Computed values

PBEsol+D3(BJ) predicts that MgTe (space group F-43m) has a V/N of 32.8 Å³/atom. As measured, MgTe (P63mc) has a volume of 33.00 Å³/atom (diffraction).
PBE predicts that Cs2Te (space group P63/mmc) has a V/N of 50.7 Å³/atom.
LDA gives 1T-NiTe2 (space group P-3m1) (remark: doubtful: it includes the strain energy of another functional's geometry) a formation energy from the elements of -0.21 eV atom⁻¹. Measurements on NiTe2 (P-3m1) find a formation enthalpy of -21 kcal/mol (298 K).
r2SCAN gives Mn3CrGeO7 (space group P63) a net magnetic moment μ of 1.42 Bohr magnetons per atom.
rSCAN predicts that SrCu2S2 (space group I4/mmm) has a V/N of 17.8 Å³/atom.
PBE predicts that Bi4TeSe (space group P-3m1) has an electronic DOS in a window of about ±0.4 eV centered on the Fermi energy of 0.459 states/eV per atom.
PBEsol predicts that wurtzite LiF (biaxial ε_∥ = +1%, (11-20) plane) has a strain energy per atom of 0.189 meV/atom and an avg. in-plane stress (+ = tension) of 0.746 GPa.
LDA predicts that La4Bi3 (space group I-43d) has a V/N of 32.1 Å³/atom.
HSE03 predicts that cubic Mo4GaSe8 has a maximum local spin moment of 0.247 μ_B.
PBE gives EuSrSe2 (space group P4/mmm) a computed electronic band gap of 0.00 eV.
PET-OMat-S (machine-learned potential) gives Al2SbAs (space group R3m) (biaxial ε_∥ = -0.8%, (0001) plane) a V/N of 26.5 Å³/atom.
PBEsol gives Sb3AgSn (space group Cm) a computed electronic band gap of 0.00 eV.
HSE06@PBE gives S (space group P3121) a computed min. direct gap of 3.098 eV.
PET-OMat-S (machine-learned potential) predicts that HfMoC (space group P3m1) has a shear modulus (VRH average) of 82.67 GPa, a Young's modulus (Voigt–Reuss–Hill average) of 217.7 GPa, a second-order elastic constant C11 of 360.7 GPa, a second-order elastic constant C12 of 106.4 GPa, a second-order elastic constant C13 of 124.4 GPa and a second-order elastic constant C33 of 348.5 GPa.
PBE predicts that Cr3Mn3Zn2C2 (space group P-4m2) has a V/N of 11.6 Å³/atom.
HSE03 gives B2PN (space group P-4m2) a computed min. direct gap of 1.044 eV.
PBE predicts that ZnAl2 (space group P-3m1) (biaxial ε_∥ = -1%, (0001) plane) (remark: doubtful: the k-mesh, or the interpolation on it, may be too coarse) has a lowest q = 0 optical phonon frequency ν_opt (minus sign if imaginary) of 88.06 1/cm.
PBEsol gives TaZn2 (space group Cmmm) (under uniaxial strain of -0.8% in the [001] direction) a longest Ta–X distance (X = first-shell neighbor) of 2.824 Å and a ⟨ε_⊥⟩ of 0.271 %.
PBE gives MgSnO2 (space group P42mc) a formation energy from the elements of -1.77 eV atom⁻¹.
MACE-MPA-0 (machine-learned potential) gives SrTi3O6 (space group R32) a lowest q = 0 optical phonon frequency ν_opt (minus sign if imaginary) of -264.1 1/cm.
PBE predicts that CsAgF2 (space group P4/mmm) has a computed electronic band gap of 1.56 eV.
r2SCAN gives HfZrO4 (space group P-4m2) a V/N of 11.2 Å³/atom.
PET-OMat-S (machine-learned potential) predicts that rutile SnO2 (remark: without LO-TO splitting) has a highest-frequency Γ mode without LO–TO splitting of 704 1/cm. When it is measured, the highest zone-centre phonon is 777 cm⁻¹ (rutile, single crystal, B2g mode).
LDA gives Tl2Zn3N2Te (space group P6/mmm) (on the lattice of Cs2Zn3N2Te) an average nearest-neighbor distance ⟨d_NN⟩ of 2.399 Å and a mean Tl-site bond distance (CN = 14) of 3.620 Å.